Simulation summary

Formula; Space group; Case; Method; Volume per atom [Å^3/atom]; observed
cubic Cs2SnF6; Fm-3m; at a pressure of 5 GPa; SevenNet-0 (machine-learned potential); 18; -
rock salt SnS; Fm-3m; -; LDA; 23; volume = 24.39 Å³/atom (diffraction)